DFT results

According to r2SCAN+rVV10, hexagonal TlLuF<sub>6</sub> in P-6m2, #187 has a cell volume per atom of 11.2 Å³/atom.
According to GGA-PBE, rhombohedral Cs<sub>3</sub>LuBr<sub>6</sub> in R-3c, #167 has a cell volume per atom of 46.6 Å³/atom.
At the r²SCAN level, orthorhombic KPtCu in Cmcm, #63 shows a cell volume per atom of 24.5 Å³/atom.
At the r2SCAN+D4 level, triclinic HP<sub>2</sub>O<sub>2</sub>F<sub>3</sub> in P-1, #2 shows a cell volume per atom of 14.8 Å³/atom.
According to GGA-PBE, BaCaSnS4 in Ama2 has a cell volume per atom of 28.4 Å³/atom.
At the GGA-PBE level, monoclinic Rb<sub>2</sub>PdTeO<sub>5</sub> in P2<sub>1</sub>/m, #11 shows a cell volume per atom of 22.7 Å³/atom.
At the r²SCAN level, NiPS in P2/c shows a cell volume per atom of 15.6 Å³/atom. As measured, NiPS (P213) has a volume of 14.16 Å³/atom (diffraction).
According to HSE06, hexagonal RbCuC<sub>2</sub> in P6<sub>3</sub>/mmc, #194 has a cell volume per atom of 31.4 Å³/atom. In the lab, RbCuC2 (P4/mmm) shows a volume of 24.47 Å³/atom (diffraction).
According to r²SCAN, orthorhombic ScRhGa in Pnma, #62 has a cell volume per atom of 16.8 Å³/atom.
At the GGA-PBE level, tetragonal Y<sub>2</sub>Au<sub>2</sub>In in P4/mbm, #127 shows a cell volume per atom of 23.8 Å³/atom.
At the r²SCAN level, tetragonal Tc<sub>3</sub>P in I-4, #82 shows a cell volume per atom of 13.5 Å³/atom.
According to r²SCAN, cubic EuPt<sub>4</sub>In in F-43m, #216 has a cell volume per atom of 18.6 Å³/atom.
At the r²SCAN level, trigonal AuCdSn in P-3m1, #164 shows a cell volume per atom of 25.4 Å³/atom.
According to r²SCAN, hexagonal Li<sub>7</sub>Rh in P-6m2, #187 has a cell volume per atom of 15.9 Å³/atom.
At the r²SCAN level, CeNi2B2N in I4/mmm shows a cell volume per atom of 10.8 Å³/atom.
At the r2SCAN+rVV10 level, orthorhombic FeCoPt<sub>2</sub> in Pmmn, #59 shows a cell volume per atom of 13.4 Å³/atom.